DFT results

compound & symmetry & case & method & result & measured \\
\hline
tetragonal Mo$_3$Ag & P4/mmm, No. 123 & - & PET-OMAD-S (machine-learned potential) & elastic stiffness coefficient c$_{44}$ 86.28 GPa; ν (Hill average) 0.371; longitudinal sound velocity v$_l$ (polycrystalline) 5.124 km/s; S-wave velocity of the polycrystalline material 2.323 km/s; θ$_D$ from the mean sound velocity 311.1 K & - \\
trigonal AlB$_2$N$_2$P & P3m1, No. 156 & - & PET-OMat-S (machine-learned potential) & elastic stiffness coefficient c$_{44}$ 25.25 GPa; ν (Hill average) 0.346; longitudinal sound velocity v$_l$ (polycrystalline) 9.570 km/s; S-wave velocity of the polycrystalline material 4.641 km/s; θ$_D$ from the mean sound velocity 730.4 K & - \\
rock-salt columbium carbide & - & at 7.5 gigapascals & PBEsol & elastic stiffness coefficient c$_{44}$ 175.4 GPa; ν (Hill average) 0.236; longitudinal sound velocity v$_l$ (polycrystalline) 8.988 km/s; S-wave velocity of the polycrystalline material 5.281 km/s; θ$_D$ from the mean sound velocity 789.4 K & NbC (Fm-3m) at ambient pressure: Poisson's ratio 0.22 (experiment of Brown et al. 1966); NbC (NaCl type, Fm-3m) at ambient pressure: Debye temperature 761 K (calorimetric); NbC (rock salt, Fm-3m) at ambient pressure: C44 150 GPa (single crystal) \\
B1 scandium monoantimonide & - & - & PBEsol & elastic stiffness coefficient c$_{44}$ 22.49 GPa; directionally averaged bare plasma frequency 3.069 eV; bulk resistivity × MFP, directional mean 36.65 10⁻¹⁶ Ω m²; ν (Hill average) 0.282; longitudinal sound velocity v$_l$ (polycrystalline) 4.636 km/s; S-wave velocity of the polycrystalline material 2.556 km/s & - \\
trigonal ordered Ta$_{0.5}$Nb$_{0.5}$C & P-3m1, No. 164 & - & PET-OMAD-S (machine-learned potential) & elastic stiffness coefficient c$_{44}$ 155.1 GPa; ν (Hill average) 0.261; longitudinal sound velocity v$_l$ (polycrystalline) 6.815 km/s; S-wave velocity of the polycrystalline material 3.878 km/s; θ$_D$ from the mean sound velocity 570.3 K & - \\
MgZnSe2 & P3m1 & - & PET-MAD-S 1.6+D3(BJ) (machine-learned potential) & elastic stiffness coefficient c$_{44}$ 17.25 GPa; ν (Hill average) 0.327; longitudinal sound velocity v$_l$ (polycrystalline) 4.419 km/s; S-wave velocity of the polycrystalline material 2.239 km/s; θ$_D$ from the mean sound velocity 258.6 K & - \\
tetragonal AlMo$_2$Ti & P4/mmm, No. 123 & - & PET-OMAD-S (machine-learned potential) & elastic stiffness coefficient c$_{44}$ 48.33 GPa; ν (Hill average) 0.325; longitudinal sound velocity v$_l$ (polycrystalline) 5.726 km/s; S-wave velocity of the polycrystalline material 2.914 km/s; θ$_D$ from the mean sound velocity 391.6 K & - \\
rhombohedral sodium yttrium sulfide & R-3m, No. 166 & at 1 gigapascals & PET-OMAD-S (machine-learned potential) & elastic stiffness coefficient c$_{44}$ 35.16 GPa; ν (Hill average) 0.232; longitudinal sound velocity v$_l$ (polycrystalline) 5.527 km/s; S-wave velocity of the polycrystalline material 3.263 km/s; θ$_D$ from the mean sound velocity 386.1 K & - \\
hexagonal NbTi$_2$HfN$_4$ & P-6m2, No. 187 & - & PET-OMAD-S (machine-learned potential) & elastic stiffness coefficient c$_{44}$ 116.8 GPa; ν (Hill average) 0.267; longitudinal sound velocity v$_l$ (polycrystalline) 7.176 km/s; S-wave velocity of the polycrystalline material 4.045 km/s; θ$_D$ from the mean sound velocity 619.7 K & - \\
rhombohedral ordered In$_{0.5}$Sc$_{0.5}$N & R3m, No. 160 & - & PET-OMat-S (machine-learned potential) & elastic stiffness coefficient c$_{44}$ 36.74 GPa; ν (Hill average) 0.334; longitudinal sound velocity v$_l$ (polycrystalline) 6.125 km/s; S-wave velocity of the polycrystalline material 3.060 km/s; θ$_D$ from the mean sound velocity 411.1 K & - \\
chalcopyrite CdGeAs2 & I-42d & - & PBEsol & elastic stiffness coefficient c$_{44}$ 38.37 GPa; ν (Hill average) 0.296; longitudinal sound velocity v$_l$ (polycrystalline) 4.227 km/s; S-wave velocity of the polycrystalline material 2.276 km/s; θ$_D$ from the mean sound velocity 258.4 K & C44 42.1 GPa (chalcopyrite, single crystal, 290 K, ultrasonic wave velocity), Poisson's ratio 0.32, longitudinal speed of sound 3.78 km/s, Debye temperature 253 K (single crystal) \\
cubic InCuAg & F-43m, No. 216 & - & PBEsol & elastic stiffness coefficient c$_{44}$ 14.47 GPa; directionally averaged bare plasma frequency 8.786 eV; bulk resistivity × MFP, directional mean 7.809 10⁻¹⁶ Ω m²; ν (Hill average) 0.420; longitudinal sound velocity v$_l$ (polycrystalline) 3.545 km/s; S-wave velocity of the polycrystalline material 1.315 km/s & - \\